The (11-20) surface of ZnSnN2 (R3m) (8.5 Å film) was studied in DFT-PBEsol, where its CBM depth below vacuum equals 4.85 eV. Within mBJ, a neutral interstitial Li atom (Li_i) in B3 beryllium selenide (32-site supercell) (remark: doubtful: the moment doesn't fit the electron count, so bands are partly filled on this k-mesh) is found to have a cell spin magnetic moment of 0.773 μB and a highest spin moment of any atom of 0.011 μB. Within WC, a (100)-oriented surface of CoFeNi (I4mm, tetragonal) (3.7 Å thick layer) is found to have a density of states N(E) averaged over approximately EF ± 0.2 eV of 1.173 states/eV per atom, an electron spin polarization in an energy window around EF of -73.10 % and a highest spin moment of any atom of 2.991 μB. Within PW91, wurtzite gallium arsenide is found to have a heat of formation of -0.34 eV per atom. Measurements on GaAs (zincblende, F-43m) find a formation enthalpy of -74.1 kJ/mol (298.15 K). Within DFT-PBE, Ca4Se3SO12 (Pm) is found to have a calculated density of 3.470 g/cc, a mean nearest-neighbour distance of 1.826 Å, a cell length a of 5.338 Å, a lattice parameter b of 8.485 Å, a lattice parameter c of 6.565 Å and an interaxial angle β in the conventional cell of 90.45 degrees. Within DFT (r2SCAN), a film with its surfaces parallel to the (100) planes of Mg4O5Zn (around 13 Å thick, {211} surface in the parent cubic setting, substitutional Sn on the outermost Mg sites) is found to have a CBM depth below vacuum of 4.31 eV. Within DFT-PBEsol, a Cu dopant on a Ni site (Cu_Ni) (site 2 of 2) in AgCo2Ni (P3m1, trigonal) (12.5% Cu doping) is found to have a density of states N(E) averaged over approximately EF ± 0.4 eV of 1.052 states/eV per atom, an electron spin polarization in an energy window around EF of -69.49 %, a cell spin magnetic moment of 31.6 μB and a highest spin moment of any atom of 1.742 μB. Within DFT-PBEsol, a neutral C vacancy (V_C) (next to 4 Hf and 2 Zr) in C6Hf5Zr (C2/m, monoclinic) (24-atom cell, μi = μi(pure element)) is found to have an energy of formation of 1.49 eV. Within PBE+D3(BJ), an As dopant on a Se site (As_Se) (next to 3 Mo) in MoS3SeW (P3m1, trigonal) (1 out of 6) is found to have a substitution energy E_sub of 1.50 eV. Within r2SCAN+D3(BJ), a nanosheet of MgO6Sn5 (Pmm2, orthorhombic) (2-layer) is found to have an energy of cleavage of 0.46 J/m2. A (11-20)-oriented surface of Al3As2P (P3m1, trigonal) (7.9 Å thick layer) was studied in DFT (r2SCAN), where its CBM depth below vacuum equals 4.28 eV. Neutral Ga on the P site (Ga_P) in gallium phosphide (32-site supercell) was studied in r2SCAN+D3(BJ)-ATM (remark: doubtful: the moment doesn't fit the electron count, so bands are partly filled on this k-mesh), where its cell spin magnetic moment equals 0.889 μB and its highest spin moment of any atom equals 0.095 μB. GeMg2N4Si (Pc, monoclinic) was studied in PET-OMAD-S (machine-learned potential), where its K0 equals 162 GPa. A (010)-oriented surface of Cu2Pt (P21/m, monoclinic) (4.0 Å thick layer) was studied in DFT (r2SCAN), where its work function Φ equals 4.78 eV. Within DFT-PBEsol, a (10-10) film of TaMo3N4 (about 7 Å thick, with P for the outermost N) is found to have a work function Φ of 5.04 eV. A (11-20)-oriented surface of BiIn2 (P-6m2, hexagonal) (8.1 Å thick layer) was studied in DFT (LDA), where its density of states N(E) averaged over approximately EF ± 0.2 eV equals 0.532 states/eV per atom. Within DFT-PBE, a Be dopant on a Ga site (Be_Ga) (next to 3 As and 1 P) in As2Ga3P (P3m1, trigonal) (1 out of 12) is found to have a substitution energy E_sub of 0.63 eV. Within DFT-PBEsol, the (110) surface of NaAuPb (Fmmm) (7.3 Å film) is found to have a γ_surf of 0.55 J/m2. Within PBE0@PBE, a (11-20)-oriented surface of rhombohedral sodium niobate (R3c, rhombohedral) (5.5 Å thick layer) is found to have a CBM depth below vacuum of 1.43 eV. A (010)-oriented surface of calcium plumbate (Pbam, orthorhombic) (14.6 Å thick layer) was studied in HSE06@PBE, where its calculated band gap equals 2.81 eV. Measurements on bulk Ca2PbO4 (orthorhombic, Pbam) find a band gap of 2.94 eV (powder). Al2GaInO6 (Cm, monoclinic) was studied in DFT-PBEsol, where its cell length a equals 12.34 Å, its lattice parameter b equals 3.074 Å, its lattice parameter c equals 5.857 Å, its calculated density equals 5.129 g/cc, its mean nearest-neighbour distance equals 1.851 Å and its interaxial angle β in the conventional cell equals 103.0 degrees. Within hybrid DFT (HSE06), AlGa3O12Zn6 (Pm, monoclinic) (remark: doubtful: it includes the strain energy of another functional's geometry) is found to have an enthalpy of mixing ΔH_mix from the R3m end members Zn3Ga2O6 and Zn3Al2O6 of 14.62 meV/atom. A (001)-oriented surface of face-centered cubic ruthenium (15.1 Å thick layer) was studied in DFT-PBEsol, where its work function Φ equals 5.02 eV. In the lab, Ru (P63/mmc) shows a work function of 5.52 eV ((001) face, macroscopic work function). Within DFT (r2SCAN), a (100)-oriented surface of HfO8Si2Th (I-4m2, tetragonal) (10.3 Å thick layer) is found to have a γ_surf of 0.87 J/m2.